Computed values

We ran r²SCAN on Ge2Si3 (Imm2) (+1% uniaxial strain along [001]) and found that its lattice constant a is 3.896 Å, its lattice constant b is 3.898 Å, its lattice constant c is 27.88 Å, its density is 3.601 g/cm³, its mean distance to the nearest neighbour is 2.388 Å and its shortest distance from Si to its first shell of neighbours is 2.370 Å. When Ge2Si9C (P3m1) is calculated with GFN1-xTB (tight binding), the shear modulus (Hill average) is 32.25 GPa, the Young's modulus (Hill average) is 87.16 GPa, the elastic constant C11 is 140.6 GPa, the elastic constant C12 is 88.07 GPa, the elastic constant C13 is 57.97 GPa and the elastic constant C33 is 190.0 GPa. When Fe<sub>3</sub>PdPt<sub>3</sub>Ni<sub>5</sub> intermetallic (Pmmm, orthorhombic) is calculated with EAM (force field) (remark: doubtful: it relaxed to a cell whose proportions differ from the given one's by over 8%), the bulk modulus is 177 GPa. When NaYF4 (R-3m) is calculated with PET-MAD-S 1.6 (machine-learned potential), the volume is 13.8 Å³ per atom. When CoCu intermetallic (Cmmm, orthorhombic) is calculated with PBEsol, the formation energy is 0.20 eV per atom. We ran PBE on ordered Si<sub>0.5</sub>Ge<sub>0.5</sub> (P2/c, monoclinic) (+4.5% biaxial strain in (001), no Poisson relaxation) and found that its density of states within about 0.2 eV of the Fermi level is 0.419 states/eV per atom, its energy relative to the unstrained cell is 36.77 meV/atom and its mean in-plane stress, positive in tension is 6.590 GPa. In experiments on unstrained Bi2Al4O9 (Pbam), the volume is 11.87 Å³/atom (diffraction). We ran PET-OMAD-S (machine-learned potential) on Bi<sub>2</sub>Al<sub>4</sub>O<sub>9</sub> (bismuth aluminum oxide) (Pbam, orthorhombic) (+2% axial strain in the [010] direction) and found that its volume is 12.0 Å³ per atom. When ordered In<sub>0.5</sub>Ga<sub>0.5</sub>As (P3m1, trigonal) (using the InGaSb<sub>2</sub> cell parameters) is calculated with PBE, the elastic constant C44 is 19.06 GPa. When FeCoPtNi (Pmmm) (-1% uniaxial strain along [010]) is calculated with PBEsol, the volume is 11.9 Å³ per atom. Experimentally, GaN (P63mc) has a volume of 11.52 Å³/atom (diffraction). We ran LDA on B1 gallium nitride and found that its volume is 9.3 Å³ per atom. When an isolated sheet of germanium selenide is calculated with PBE (remark: without LO-TO splitting), the highest zone-center phonon is 230 cm⁻¹. Experimentally, Ga2O3 (C2/m) has a volume of 10.44 Å³/atom (273 K, diffraction). We ran WC on alpha-Ga2O3 (R-3c) and found that its volume is 9.9 Å³ per atom. When InGaScAlO6 (R3) (-1% uniaxial strain along [0001]) is calculated with mBJ, the theoretical band gap is 5.05 eV. When InBPSb (R3m) (at 6 GPa) is calculated with r²SCAN, the theoretical smallest direct gap is 1.025 eV. When an isolated sheet of boron antimonide is calculated with WC, the electron affinity is 4.24 eV. Experiment gives CrN (orthorhombic antiferromagnetic, Pnma) an ordered moment of 2.36 μB (for Cr, neutron diffraction). When chromium nitride (I4/mmm, tetragonal) is calculated with PW91, the density of states within about 0.4 eV of the Fermi level is 0.567 states/eV per atom and the largest spin moment on one atom is 1.986 μB. We ran PBEsol on ordered Ga<sub>0.4</sub>Al<sub>0.6</sub>P (I-4m2, tetragonal) (using the Ga<sub>2</sub>Al<sub>3</sub>As<sub>5</sub> cell parameters) and found that its theoretical band gap is 1.24 eV. We ran PBE on Hf<sub>3</sub>B<sub>2</sub> (hafnium boride) (P6<sub>3</sub>/mmc, hexagonal) and found that its density is 10.86 g/cm³, its mean distance to the nearest neighbour is 2.335 Å, its lattice constant a is 3.387 Å, its lattice constant c is 17.15 Å and its mean distance from the B site to its 6 nearest neighbours is 2.373 Å. In the lab, WC (P-6m2) shows a volume of 10.32 Å³/atom (diffraction). We ran WC on tungsten carbide (P6<sub>3</sub>mc, hexagonal) and found that its volume is 12.5 Å³ per atom. Experimentally, unstrained SiC (R3m) has a volume of 10.33 Å³/atom (diffraction). We ran PBE+D3(BJ) on 4H-silicon carbide (biaxial ε<sub>∥</sub> = +0.5%, (10-10) plane) and found that its volume is 10.5 Å³ per atom. We ran LDA on an isolated sheet of PbPTe<sub>3</sub> and found that its ionization energy is 5.29 eV. When HfZr2SiO8 (P-42m) (at 7.5 GPa) is calculated with PBEsol, the lattice constant a is 4.951 Å, the lattice constant c is 4.945 Å, the density is 7.082 g/cm³ and the mean distance to the nearest neighbour is 1.883 Å. When Hf2ZrS6 (C2/m) (-3% biaxial strain in the (001) plane) is calculated with PBE+D3(BJ), the longest distance from S to its first shell of neighbours is 2.563 Å and the strain normal to the (001) plane is 1.656 %. We ran MACE-MPA-0 (machine-learned potential) on Co<sub>2</sub>PtCuAl<sub>2</sub> intermetallic (P-4m2, tetragonal) and found that its volume is 15.7 Å³ per atom. We ran MACE-MPA-0+D3(BJ) (machine-learned potential) on CuAsBr4 (C2/m) (at 1 GPa) and found that its lowest optical phonon at the zone centre (negative if imaginary) is -30.53 cm⁻¹. We ran r2SCAN+D3(BJ) on Sn<sub>5</sub>MgO<sub>6</sub> (tin magnesium oxide) (P4mm, tetragonal) (biaxial ε<sub>∥</sub> = +1.5%, (001) plane) and found that its volume is 17.6 Å³ per atom. In the lab, LiGaSe2 (Pna21) shows a volume of 22.98 Å³/atom (diffraction). We ran PBEsol on LiGaSe2 (Pna21) and found that its volume is 23.1 Å³ per atom. We ran revPBE on SnMo2ReS8 (P-6m2) (remark: doubtful: it includes the strain energy of another functional's geometry) and found that its formation energy is -0.35 eV per atom. When CdLa2P2Te (P-6m2) is calculated with optB88-vdW, the formation energy is -1.01 eV per atom. We ran HSE06@PBE on an isolated sheet of AlNbAs<sub>2</sub>Br<sub>2</sub> (in-plane strain: -1.6%, biaxial) (remark: doubtful) and found that its electron affinity is 4.44 eV. We ran SevenNet-0 (machine-learned potential) on layered perovskite Sr2MoO4 (I4/mmm) and found that its volume is 15.0 Å³ per atom. We ran PBE+U on GdY<sub>3</sub>Fe<sub>4</sub>O<sub>12</sub> (gadolinium yttrium iron oxide) (Pm, monoclinic) and found that its magnetic moment is 0.35 μB per atom.